Calculated properties

With DFT (r2SCAN), we obtain for the tungsten molybdenum carbide W3Mo3C4 (#185) (without spin polarization) a volume per atom of 11.7 Å3/atom.
Measurements on TiO2 (anatase, I41/amd) find a band gap of 3.14 eV (powder, single-beam photoacoustic spectroscopy). Calculations on titanium(IV) oxide (#60) with hybrid DFT (HSE06) yield a calculated band gap of 3.87 eV.
Calculations on the thorium iridium oxide Th3Ir3O11 (#201) with DFT (r2SCAN) yield a ρ_calc of 11.76 g cm⁻³, an energy above the convex hull of competing phases of 208 meV per atom, an atomisation energy per atom of 6.57 eV atom⁻¹ and a DOS(EF) of 0.30 per eV per atom.
With DFT (r2SCAN), we obtain for an interstitial He atom (He(i)) in β-silver aluminium oxide a change in total magnetization of the cell upon insertion of one He atom of 0.00 μ_B.
Calculations on Mg2SiS2O6F8 (C2/m) with hybrid DFT (HSE06) yield a calculated band gap of 8.36 eV.
Calculations on an interstitial H atom (H(i)) in Al2SbAs (#25) with the study of a defect (r²SCAN+rVV10, against HSE06's band edges) yield a ΔEf of the defect at midgap under optimal growth conditions for its formation of 1.25 eV.
Calculations on calcium hafnium sulfide (#62) with hybrid DFT (HSE06) yield a calculated smallest direct gap of 2.33 eV and a calculated fundamental gap including spin–orbit effects of 2.27 eV.
With DFT (r2SCAN), we obtain for the (112) surface of K4RuSb3F24 (Pmmm) a surface energy of 0.12 J/m².